First-principles data

crystal & space group & system & functional & remark & result & measured \\
\hline
RbLu4In5 & P4/mmm & - & PBE & - & calculated density 8.02 g cm⁻³; decomposition energy ΔE$_d$ (compound minus competing phases) 46 meV per atom; cohesive energy per atom 3.20 eV per atom; DOS at E$_F$ 0.59 per eV per atom & - \\
monoclinic bismuth tribromide (BiBr$_3$) & C2/m & (001) face & r2SCAN+D4 & - & surface energy γ 0.07 J m-2 & - \\
tetragonal CuBe$_2$GaTe$_4$ & I$\bar{4}$ & (121) face & HSE06, with the vacuum from r2SCAN+rVV10 & - & HSE06 ionisation potential (IP) 5.21 eV; depth of the HSE06 conduction band edge below the vacuum level at the most stable surface 3.62 eV & - \\
rock-salt barium sulphide & Fm$\bar{3}$m & gap: HSE06, wavelength: 589, thickness: 500 & r2SCAN with independent particles and HSE06's gap, at 589 nm & - & refractive index n at 589 nm (below the direct band gap) 2.18; Δn at 589 nm (for hν < direct E$_g$) 0.000 & - \\
cubic BaIrP & P2$_1$3 & (110) face & PBE & - & workfunction 1.99 eV & - \\
LiSiBS4 & I-4 & - & r2SCAN & - & ΔE$_f$ -0.84 eV per atom & - \\
HfRh & Pm-3m & no spin & r2SCAN+rVV10 & - & ΔE$_f$ -0.88 eV per atom & HfRh (Pm-3m): formation enthalpy -191.6 kJ/mol (experimental value quoted from Topor and Kleppa) \\
orthorhombic TaPtGe & Pnma & - & r2SCAN & - & net magnetization 0.00 Bohr magnetons per atom & - \\
MgO: MgO with 1 C and 2 H added, and 1 Mg removed, in charge state +2, structure 1e2c2c & - & - & PBEsol & - & energy change from the start -6.48 eV & - \\
cubic Li$_3$SbSe$_4$ & P$\bar{4}$3m & - & HSE06 & - & calculated direct band gap 2.79 eV & - \\
SrPt2 & Fd-3m & (111) surface, another cut & r2SCAN & - & surface energy γ 1.21 J m-2 & - \\
tetragonal RbAcSbH & P4/nmm & - & r2SCAN+rVV10 & - & calculated density 5.60 g cm⁻³; cohesive energy per atom 3.22 eV per atom; DOS at E$_F$ 0.092 per eV per atom & - \\
tetragonal LiGeBO$_4$ & I$\bar{4}$ & - & G0W0@r2SCAN & - & calculated fundamental band gap from G₀W₀ 8.24 eV & - \\
GaP/Si (anion-first stacking, ε_Si = +1%) & - & - & PBEsol & - & unsigned barrier strain 0.926 % & - \\
HfO2: polar orthorhombic HfO2 with 1 Si, 1 Y and 1 H added, and 2 Hf removed, structure 419d3b & - & - & PBEsol & - & energy change from the start 0.06 eV & - \\
InP, doped with 10^16.5 cm⁻³ Be, grown at 1000 °C with anion share 0.88 & - & - & r2SCAN & - & log₁₀ of the valence-band hole concentration in cm⁻³ 16.48; acceptor transition level relative to the VBM 0.0331 eV; base-10 logarithm of the compensating charge per cubic centimeter 14.79; supersaturation expressed as a chemical potential difference -0.466 eV & - \\
cadmium-doped AlAs with a dopant concentration of 10^19 cm⁻³, grown at 400 °C and anion share 1 & - & - & r2SCAN & in holes, at the solubility limit & log10 doping limit (cm⁻³) 16.82 & - \\
TbAuGe & P63mc & - & r2SCAN & - & average volume per atom 20.9 Å³/atom & - \\
ThFeC2 & Amm2 & - & r2SCAN & - & calculated density 9.68 g cm⁻³; decomposition energy ΔE$_d$ (compound minus competing phases) 56 meV per atom; cohesive energy per atom 6.70 eV per atom; DOS at E$_F$ 0.25 per eV per atom & - \\
H$_3$CO–Si(O)(O)–Si(O)(O)–PH$_2$ surface dimer at ε = +1.5% & - & - & PBE & - & destabilisation due to strain and steric congestion 1.51 eV per dimer; ionization potential 3.99 eV & - \\
ceria (cerium(IV) oxide) & - & - & HSE06 & - & calculated direct band gap 3.67 eV; calculated band gap with SOC 3.46 eV & smallest direct gap 3.27 eV (cubic fluorite, powder, UV-vis absorption), band gap 3.2 eV (approximate value) \\
tetragonal MgZrIr$_2$Sb$_2$ & P$\bar{4}$m2 & - & r2SCAN & - & calculated density 9.94 g cm⁻³; decomposition energy ΔE$_d$ (compound minus competing phases) 28 meV per atom; cohesive energy per atom 5.21 eV per atom; DOS at E$_F$ 0.48 per eV per atom & - \\
monoclinic CrMoO$_6$ & Pm & - & a learned potential, on a structure that the potential relaxed and DFT didn't & - & V$_{MLIP}$ (MLIP-relaxed geometry, not DFT-relaxed) 14.49 Å³/atom; MLIP formation energy (MLIP-relaxed structure, no DFT relaxation) -1.688 eV per atom; machine-learned force field energy above the hull of competing phases (MLFF-optimised geometry, not optimised by DFT) 46 meV per atom & - \\
alpha-zirconium nitride bromide & - & - & r2SCAN+D4 & - & net magnetization 0.00 Bohr magnetons per atom & - \\
FrGaF4 & I41/a & - & r2SCAN & - & net magnetization 0.00 Bohr magnetons per atom & - \\
Se incorporated into Al$_{39}$Ga$_9$N$_{48}$ & - & - & HSE (32% exact exchange) & - & energy referenced to the fully relaxed bulk binaries 6 meV per cation & - \\
hexagonal BaAuBi & P$\bar{6}$m2 & - & r2SCAN+rVV10 & - & calculated density 9.23 g cm⁻³; decomposition energy ΔE$_d$ (compound minus competing phases) 27 meV per atom; cohesive energy per atom 3.75 eV per atom; DOS at E$_F$ 0.09 per eV per atom & - \\
tetragonal K$_2$CdSiO$_4$ & I$\bar{4}$ & - & DD-r2SCANH with spin-orbit coupling & - & DD-r2SCANH minimum direct gap minus fundamental gap 0.44 eV & - \\
C15 SrRh$_2$ & - & (111) face, another termination & PBE & - & surface energy γ 1.10 J m-2 & - \\
Cu4TiS4 & I-42m & - & r2SCAN+rVV10 & - & average volume per atom 16.9 Å³/atom & - \\
orthorhombic MgNiSi & Pnma & - & r2SCAN & - & average volume per atom 13.8 Å³/atom & - \\
tetragonal CaNd$_2$SnC & P4/mmm & - & r2SCAN & - & average volume per atom 26.0 Å³/atom & - \\